First-principles data

## Cu5W (P6_322), at a pressure of 12 GPa
PET-MAD-S 1.6 (machine-learned potential) results
average volume per atom: 11.6 A^3/atom

## CrTiCN (Cm)
DFT-PBE results
average volume per atom: 9.3 A^3/atom

## Al3Ga4Sb7 (R3m)
PET-OMat-S (machine-learned potential) results
average volume per atom: 30.1 A^3/atom

## Al2RhRu (Fm-3m)
DFT-PBEsol results
average volume per atom: 13.1 A^3/atom

## ordered Cd0.8Hg0.2Se (I-4m2), under biaxial strain of +1% in the (100) plane
DFT (LDA) results
average volume per atom: 28.2 A^3/atom

## InGa7Se4S4 (Cm), +1% uniaxial strain along [010]
PBE+D3(BJ) results
average volume per atom: 23.8 A^3/atom

## CGe2O2 (I-4m2), under biaxial strain of +1% in the (001) plane
PBE+D3 results
average volume per atom: 12.5 A^3/atom

## rhodium (Fm-3m)
rSCAN results
average volume per atom: 13.9 A^3/atom
experiment: volume = 13.75 Å³/atom (diffraction)

## MnO3Pb (R-3c), at a pressure of 2.5 GPa
DFT-PBEsol results
average volume per atom: 11.1 A^3/atom

## tetragonal Tl-2201, under biaxial strain of +2.25% in the (100) plane
DFT-PBE results
average volume per atom: 17.0 A^3/atom
experiment: unstrained Tl2Ba2CuO6 (Cmce): volume = 15.87 Å³/atom (diffraction)

## L10 InMg
WC results
average volume per atom: 22.6 A^3/atom
experiment: volume = 23.03 Å³/atom (diffraction)

## NiPt3Si4 (Pm), under biaxial strain of -2% in the (001) plane
PET-OMAD-S (machine-learned potential) results
average volume per atom: 13.9 A^3/atom